Formula	Space group	System	experiment	Functional	Remark	Result
silver copper antimonide (AgCuSb2)	Amm2, no. 38	-	-	r2SCAN+SOC	-	mean density of states in a window of roughly ±0.2 eV centred on EF 0.357 states/eV per atom; average band velocity magnitude at EF 7.236 10⁵ m/s
Br2FrK2ORb	I4mm, no. 107	-	-	GGA-PBEsol	-	formation energy -1.53 eV per atom
intermetallic Sc2NiIn	P4/mmm, no. 123	-	-	DFT-LDA	-	average volume per atom 17.6 Å³ per atom
rhombohedral NiO3Pr	-	-	NiO3Pr (Pnma): volume 11.08 Å³/atom (diffraction)	PBEsol+U	doubtful: the run may have ended in a false, metastable or unconverged electronic or spin state	average volume per atom 11.2 Å³ per atom
orthorhombic magnesium silicon nitride	Pna21, no. 33	-0.8% biaxial strain in the (001) plane	-	MS0	-	average volume per atom 10.5 Å³ per atom
hcp Ni	P63/mmc	-	Ni (fcc, Fm-3m): ordered moment 0.6 μB (for Ni, 0 K, neutron diffraction)	r2SCAN meta-GGA	-	mean density of states in a window of roughly ±0.2 eV centred on EF 1.556 states/eV per atom; spin polarisation of the electronic states near the Fermi level -81.41 %; largest local spin magnetic moment μ_spin 0.785 μ_B
ilmenite-type magnesium metagermanate	-	-0.5% uniaxial strain along [0001]	-	r2SCAN meta-GGA	-	lowest optical phonon frequency at Γ (imaginary shown as negative) 214.7 cm⁻¹; lattice thermal conductivity at 300 K, averaged over x, y and z 17.79 W/mK; κL (⊥ c, 300 K) 19.10 W/mK; κL along the c axis at 300 K 15.16 W/mK; average lattice thermal conductivity of the isotopically pure crystal at 300 K 18.30 W/mK
rubidium lithium titanium fluoride (RbLiTiF6)	P312, no. 149	-	-	r2SCAN meta-GGA	without LO-TO splitting	highest phonon wavenumber at q = 0 (without LO–TO splitting) 613 cm⁻¹
magnesium beryllium phosphide (MgBe2P2)	P-3m1, no. 164	on the lattice of MgBe2As2	-	PET-OMat-S (machine-learned potential)	without LO-TO splitting	highest phonon wavenumber at q = 0 (without LO–TO splitting) 475 cm⁻¹
Al2BiP	I-42d, no. 122	-	-	r2SCAN+D3(BJ)	doubtful	effective mass of electrons 0.32 m_e
Rb2NaRhH6	P-3m1	-	-	GGA-PBEsol	-	shear modulus (VRH average) 8.53 GPa; Young's modulus E in the Hill approximation 21.00 GPa; C11 29.06 GPa; C12 8.94 GPa; C13 -1.15 GPa; C33 46.18 GPa
Br3IPt2	P1, no. 1	-3% biaxial strain in the (001) plane	-	r2SCAN meta-GGA	-	lattice parameter along the a axis 6.159 Å; cell parameter along the b axis 6.538 Å; unit-cell parameter c 9.098 Å; volumetric mass density 7.022 g cm⁻³; average nearest-neighbor distance 2.468 Å; minimum distance from I to its nearest neighbors 2.565 Å
C3NbSiW	P3m1, no. 156	+0.8% biaxial strain in the (10-10) plane	-	r2SCAN meta-GGA	-	average volume per atom 12.5 Å³ per atom
CCsFO3Sr	P-6m2, no. 187	-	-	GGA-PBEsol	-	effective mass of electrons 0.51 m_e
AsLi2O4Tl	I-42m, no. 121	-	-	r2SCAN meta-GGA	-	computed min. direct gap 3.402 eV
scheelite-type lutetium orthovanadate	-	+4.5% shear strain between [100] and [001]	-	r2SCAN meta-GGA	-	low-frequency dielectric constant 16.0
Hf2OSi	P63/mmc, no. 194	+0.5% biaxial strain in the (0001) plane	-	r2SCAN meta-GGA	-	mean density of states in a window of roughly ±0.2 eV centred on EF 0.269 states/eV per atom; E(ε) − E(0) 0.549 meV/atom; avg. in-plane stress (+ = tension) 1.210 GPa
calcium indium oxide (Ca3InO)	Pm-3m, no. 221	-	-	r2SCAN meta-GGA	-	volumetric mass density 3.624 g cm⁻³; average nearest-neighbor distance 2.633 Å; lattice parameter along the a axis 4.864 Å; average Ca-site bond length (2 nearest neighbors) 2.432 Å
lanthanum gallium selenide (LaGaSe2)	P21, no. 4	-	-	GGA-PBEsol	without LO-TO splitting	highest phonon wavenumber at q = 0 (without LO–TO splitting) 222 cm⁻¹
tin silicide (SnSi4)	C2/m, no. 12	-	-	GGA-PBEsol	-	ω_max(Γ) of the simulation cell 486.7 cm⁻¹
PbSn3Se4	Cmmm	-	-	PET-OMat-S (machine-learned potential)	-	average volume per atom 28.4 Å³ per atom
ScNiSn	P63mc	-	-	PET-OMat-S (machine-learned potential)	without LO-TO splitting	highest phonon wavenumber at q = 0 (without LO–TO splitting) 247 cm⁻¹
lanthanum titanium nitride (LaTiN2)	R-3m, no. 166	-	-	WC	-	mean density of states in a window of roughly ±0.2 eV centred on EF 0.315 states/eV per atom; average band velocity magnitude at EF 6.098 10⁵ m/s
boron nitride	P-6m2, no. 187	-1.5% uniaxial strain along [1-100]	-	r2SCAN+rVV10	-	lowest optical phonon frequency at Γ (imaginary shown as negative) 51.09 cm⁻¹